Within DFT (PBEsol), the Ag-In compound Ag₃In₄ (Amm2, #38) is found to have a mean density of states in a window of roughly ±0.2 eV centred on EF of 0.350 states/eV per atom.
HfZr₃Se₈ (hafnium zirconium selenide) (P1, #1) was studied in r2SCAN meta-GGA, where its effective mass of electrons equals 0.69 m_0.
CrNiSiO5 (C2/c) was studied in r2SCAN meta-GGA, where its net magnetization equals 0.5 μB/atom.
Within r2SCAN meta-GGA, the Pd-In-Bi compound Pd₃In₂Bi₂ (C2/m, #12) is found to have an atomic volume of 22 Å³ per atom.
Within DFT (PBEsol), Sn₂Si₃C₂Ge₃ (R3m, #160) (biaxially strained by +1.2% in the (0001) plane) is found to have an atomic volume of 19 Å³ per atom.
rhodplumsite (Rh₃Pb₂S₂) (biaxially strained by +2% in the (0001) plane) was studied in DFT-LDA, where its mean density of states in a window of roughly ±0.2 eV centred on EF equals 0.573 states/eV per atom, its E_strain equals 9.988 meV atom⁻¹ and its mean biaxial stress (tension positive) equals 3.844 GPa.
Within SevenNet-0 (machine-learned potential), GaAlPSb (P3m1, #156) is found to have an atomic volume of 25 Å³ per atom.
Within DFT (PBE), PbTi₂SnS₆ (lead titanium tin sulfide) (P4/mmm, #123) is found to have a calculated density of 4.732 g/cm^3, a mean distance to the closest neighbouring atom of 2.572 Å, a lattice parameter a of 4.759 Å, a lattice parameter c of 9.513 Å and a ⟨d⟩ from the S site to its 2 NNs of 2.379 Å.
Within PBE+SOC, RbLiH₂ (rubidium lithium hydride) (P4/mmm, #123) is found to have a theoretical Eg of 1.9 eV.
Within DFT (PBEsol), SbAlPAs (Pmn2₁, #31) is found to have a frequency of the lowest Γ-point optical mode (negative values denote imaginary frequencies) of 31.06 1/cm.
Within PET-MAD-S 1.6 (machine-learned potential), Cd₂HgSTe₂ (P3m1, #156) is found to have a B0 of 43 GPa.
Within MACE-MPA-0 (machine-learned potential), Zr₂VN (zirconium vanadium nitride) (P6₃/mmc, #194) is found to have an enthalpy of formation of -0.7 eV/atom.
Within r2SCAN meta-GGA, Sr₂ZrTiO₆ (strontium zirconium titanium oxide) (I4/m, #87) (-0.5% uniaxial deformation along [001]) is found to have an atomic volume of 13 Å³ per atom.
Ag₂SeTe (R3̄m, #166) was studied in PBE+D3, where its enthalpy of formation equals 0.0 eV/atom.
zirconium titanate (Cmmm, #65) was studied in B3LYP, where its theoretical Eg equals 3.9 eV. Experiment gives ZrTiO4 (alloy, Pbcn) a band gap of 3.65 eV (diffuse reflectance at room temperature).
AlB3N4 (Pmm2) (at 1.5 GPa) was studied in DFT-LDA, where its theoretical Eg equals 2.8 eV.